At the r2SCAN level, B2CV6 in R-3, no. 148 (remark: doubtful: the cell and its end members may not have kept one structure) shows an energy relative to the composition-weighted average of CV2 and BV2 in their P-3m1 forms of 4.308 meV/atom.
At the PBEsol level, BaLa2O6Sn (001) in P2_1/c, no. 14 (8.7 Å film) shows an ionisation energy of 3.94 eV.
According to PET-OMAD-S (machine-learned potential), Ge8MoTi2Zr in C222, no. 21 has an enthalpy of formation of -0.48 eV per atom.
At the MACE-MPA-0 (machine-learned potential) level, FeAl5 in Pmma shows a K0 of 87 GPa.
According to HSE06, CaMgPO4F in C2/c has a theoretical max. energy gap near EF of 7.692 eV and a theoretical energy of the lowest unoccupied state relative to the highest occupied state of 7.692 eV.
At the N12 level, Zn substituting for Cu (9-fold site) in Sc3Cu4Sn2 in P31m (1 in 12) (remark: doubtful: it includes the strain energy of another functional's geometry) shows a substitution energy E_sub of -0.42 eV.
At the r2SCAN+rVV10 level, FeS2Tl (100) in C2/m, no. 12 (5.0 Å film) shows a total magnetic moment per atom of 0.75 μ_B/atom.
According to HISS, CuSn2 in Fm-3m, no. 225 has a theoretical bandgap of 0.00 eV.
According to HISS, Ba5AgZn4 in P4/mmm has a theoretical bandgap of 0.00 eV.
According to r2SCAN, an indium-for-palladium substitution (In_Pd) in BCaPdPt3 in P6/mmm, no. 191 (1 in 6) has a cell length a of 5.481 Å, a cell parameter along the c axis of 7.553 Å, a mean dopant-site bond length (CN = 6) of 2.820 Å and a relative change in volume per atom of 1.110 %.
At the r2SCAN level, La2Pt3HgSn4 in P-4m2 shows a cell volume per atom of 23.5 A^3/atom.
At the HSE12s level, GaNbZr (100) in I4/mmm, no. 139 (3.8 Å film) shows a work function Φ of 3.66 eV.
According to PBEsol, Fe substituting for In in chalcopyrite CuInS2 in I-42d (1 in 8) (remark: doubtful: the moment doesn't fit the electron count, so bands are partly filled on this k-mesh) has a total magnetic moment per cell of 4.772 μB and a maximum atom-resolved spin moment of 3.277 μB.
According to MS2, an isolated sheet of zirconium disulfide in R-3m, no. 166 (2 layers) has an ionisation energy of 6.71 eV. In the lab, ZrS2 (P-3m1) shows an ionisation energy of 6.9 eV (single crystal, (001) face, photoemission threshold).
At the PBEsol+U level, Au2EuGe2 in I4/mmm, no. 139 shows a density of states N(E) averaged over approximately EF ± 0.4 eV of 0.330 states/eV per atom, a spin polarization P close to the Fermi level of 3.27 % and a maximum atom-resolved spin moment of 6.718 μB.
At the MS-B86bl level, CuPdSc2 (110) in P4/mmm, no. 123 (9.2 Å film) (remark: doubtful: it includes the strain energy of another functional's geometry) shows an E_surf of 1.28 J/m2.